Calculated properties

## Al$_3$NP$_2$ in P-4m2, +1.5% uniaxial strain parallel to [001]
PBEsol results
energy relative to the unstrained cell: 0.843 meV/atom
uniaxial stress, positive in tension: 1.141 GPa

## K$_2$AgSb in Cmcm
PBEsol results
volume: 33.1 Å³/atom
measured: K2AgSb (C2221): volume 33.97 Å³/atom (diffraction)

## TiBiS$_2$ in P-6m2
LDA results
density of states within about 0.2 eV of the Fermi level: 0.681 states/eV per atom
mean Fermi velocity: 4.029 10⁵ m/s
largest spin moment on one atom: 0.000 μB

## SnSTe in R-3m, constrained to the TiSTe lattice
PBEsol+SOC results
density of states within about 0.2 eV of the Fermi level: 0.440 states/eV per atom

## CoPt$_2$Al$_4$ in R-3m, ε$_{biax}$ = +2.4% in the (0001) plane
MACE-MPA-0 (machine-learned potential) results
remark: without LO-TO splitting
highest zone-center phonon frequency: 320 cm-1

## Lu$_2$NiZn in Amm2
r2SCAN results
remark: without LO-TO splitting
highest zone-center phonon frequency: 187 cm-1

## MgHgS$_2$ in Pmc2$_1$
r2SCAN results
formation energy: -0.92 eV/atom

## HfTiN in P3m1
HSE06 results
density of states within about 0.2 eV of the Fermi level: 0.591 states/eV per atom
mean Fermi velocity: 3.454 10⁵ m/s

## BaTiP$_2$ in R-3m
vdW-DF-C09 results
volume: 22.1 Å³/atom

## Au$_6$Cu in P4/mmm
LDA (VWN) results
calculated band gap: 0.00 eV

## MgZnTh$_2$N$_4$ in Pmm2
TASK results
hole mass (harmonic mean over directions): 1.368 m_e

## NbMoSeTe3 in P3m1, +3% biaxial strain in the (0001) plane, other dimensions held
rMGGAC results
density of states within about 0.2 eV of the Fermi level: 0.265 states/eV per atom
spin polarisation near the Fermi level: -64.17 %
largest spin moment on one atom: 0.632 μB

## In$_4$As$_3$Bi in P-43m
HSE06 results
calculated band gap: 0.00 eV

## K$_2$S in Fm-3m, +1% uniaxial strain parallel to [111]
r2SCAN results
calculated smallest direct gap: 2.958 eV

## SrMgAg$_2$In$_2$ in P-3m1, +3% shear deformation between [1-100] and [0001]
HISS+SOC results
density of states within about 0.2 eV of the Fermi level: 0.354 states/eV per atom
energy relative to the unstrained cell: 1.197 meV/atom
shear stress: 0.501 GPa

## RbLaTl2Br6 in R3
r2SCAN results
volume: 42.1 Å³/atom